With PBEsol, we obtain for Sn2Cu3Ag3 (space group Pm) (+1.5% biaxial strain parallel to (001)) a volume per atom of 16.1 A^3/atom.
Calculations on Cu5AgNiPt (space group Pmm2) (uniaxial strain ∥ [001]: +1.5%) with EAM (force field) yield a volume per atom of 12.6 A^3/atom.
With rev-vdW-DF2, we obtain for AuAgB2C2 (space group P-3m1) a volume per atom of 11.1 A^3/atom.
With PET-OMat-S (machine-learned potential), we obtain for copper (space group Fm-3m) a volume per atom of 11.8 A^3/atom. Measurements on it find a volume of 11.81 Å³/atom (diffraction).